First-principles data

Q: What does DFT-PBEsol give for Cr3Ge in Fm-3m, cubic (under biaxial strain of -1% in the (111) plane)?
A: The net magnetic moment μ is 0.41 Bohr magnetons per atom.

Q: What does DFT-PBEsol give for CoPtFe3Mn3 in P4mm, tetragonal (under biaxial strain of +1.5% in the (001) plane) (remark: doubtful)?
A: The net magnetic moment μ is 0.80 Bohr magnetons per atom.

Task: estimate the DFT-PBEsol result for VGaSe4 in P1, triclinic.
Answer: net magnetic moment μ 0.04 Bohr magnetons per atom

Q: What does DFT-r2SCAN give for CrRbS2O8 in P-3, trigonal (sheared by +2.4% between the [0001] and [1-100] axes)?
A: The net magnetic moment μ is 0.25 Bohr magnetons per atom.
Experiment gives unstrained CrRbS2O8 (P-3) a saturation moment per atom of 0.25 μB (powder, 1.8 K, magnetisation against field).

Task: estimate the DFT-r2SCAN result for Fe3MnS4 in P-42m, tetragonal (in the MnFe3Se4 lattice).
Answer: net magnetic moment μ 0.11 Bohr magnetons per atom

Task: estimate the mBEEF result for Sn2Pd2Nd in I4/mmm, tetragonal.
Answer: net magnetic moment μ 0.72 Bohr magnetons per atom

Q: What does DFT-r2SCAN give for NiRhCo6 in Pmm2, orthorhombic?
A: The net magnetic moment μ is 1.52 Bohr magnetons per atom.

Q: What does DFT-r2SCAN give for CrNb3MoN5 in Imm2, orthorhombic?
A: The net magnetic moment μ is 0.28 Bohr magnetons per atom.